Simulation summary

- ThFe$_{3}$Ni$_{2}$ (P6/mmm): r2SCAN meta-GGA current spin polarization 23 %, min. plasma freq. over all directions 3.53 eV, ħω_p (largest principal component) 4.07 eV, ρλ 12.9 10⁻¹⁶ Ω m², ρλ figure of merit along the optimum axis 12.3 10⁻¹⁶ Ω m², ρλ figure of merit along the least favorable axis 14.4 10⁻¹⁶ Ω m²
- BiCl3 (Immm): r²SCAN+D4 ρ$_{calc}$ 4.34 g/cm³, E$_{hull}$ (compound itself excluded from the hull) 30 meV/atom; vs measured: BiCl3 (Pna21): density = 4.75 g/cm³ (given as specific gravity)
- Rb$_{3}$BaSbTe (P$\bar{6}$m2): r²SCAN+rVV10 mean atomic volume 40.4 Å3/atom
- NaRa$_{2}$Pt$_{2}$ (R$\bar{3}$m): r2SCAN meta-GGA ρ$_{calc}$ 7.41 g/cm³, E$_{hull}$ (compound itself excluded from the hull) 199 meV/atom, cohesive energy 3.48 eV atom⁻¹, DOS(E$_{F}$) 0.40 per eV per atom
- MgZr$_{2}$ON$_{2}$ (I4/mmm): DFT (PBEsol) intrinsic (phonon-limited) resistivity along the easy transport direction at 300 K 11.46 μΩ cm, electrical resistivity anisotropy ratio (max/min) 42.92, line resistivity at 8 nm linewidth and 300 K (square cross-section) 21.2 μΩ cm
- Rh2O3(II)-type Al$_{2}$O$_{3}$: r2SCAN meta-GGA bulk modulus B 256 GPa; vs measured: Al2O3 (phase not stated): bulk modulus = 252.1 GPa (adiabatic, ultrasonic)
- CaPd$_{2}$Ga (Fm$\bar{3}$m): r2SCAN meta-GGA ρ$_{calc}$ 7.71 g/cm³, E$_{hull}$ (compound itself excluded from the hull) 195 meV/atom, cohesive energy 3.89 eV atom⁻¹, DOS(E$_{F}$) 0.49 per eV per atom
- BaYNi$_{4}$P$_{4}$ (P4/mmm): r2SCAN meta-GGA formation energy per atom -0.98 eV atom⁻¹
- Sr$_{2}$PdO$_{3}$ (Immm): r2SCAN meta-GGA theoretical Kane parameter E$_{p}$ for the transition across the lowest direct bandgap 0.00 eV, theoretical optical absorption edge minus bandgap 1.56 eV
- Sc2RuPt (Fm-3m): r2SCAN meta-GGA intrinsic resistivity at 300 K 3.8 μΩ cm
- NaAg3O2 (Ibam): r2SCAN meta-GGA electron DOS mass 1.10 m_e, lightest principal electron mass 0.84 m_e, heaviest principal electron mass 1.28 m_e, energy separation to the next conduction band at the CBM 1.14 eV, hole density-of-states effective mass 1.39 m_e, minimum eigenvalue of the hole effective-mass tensor 0.75 m_e
- gamma′-Fe$_{3}$PdN: r2SCAN meta-GGA maximum local moment m$_{max}$ 2.70 Bohr magnetons, saturation magnetisation μ_0M_s 1.80 T, magnitude of the spin polarisation P at the Fermi energy 80 %, energy of the lowest non-ferromagnetic order relative to the ferromagnetic state 115 meV per magnetic atom
- LiCaSb (Pnma): HSE06 hybrid DFT theoretical electronic band gap 1.22 eV
- Sc$_{4}$Pt$_{3}$ (P4/mmm), pH: 7: a Pourbaix diagram (r²SCAN, with tabulated energies of ions and oxides) energy above the Pourbaix hull at pH = 7 and E = 1.23 V 4.81 eV atom⁻¹, atomic fraction lost to dissolution or gas evolution at pH 7 and 1.23 V (excluding O and H) 0.0 %, volume ratio of oxygen-containing solid products to the parent phase at pH 7 and 1.23 V 1.5
- Nb$_{2}$O$_{5}$ (Fmm2), spin-paired calculation: r2SCAN meta-GGA mean atomic volume 14.2 Å3/atom; vs measured: Nb2O5 (C2/c): volume = 11.91 Å³/atom (diffraction)
- cubic cesium magnesium bromide (CsMgBr3) (Pm-3m): r²SCAN+rVV10 mean atomic volume 30.6 Å3/atom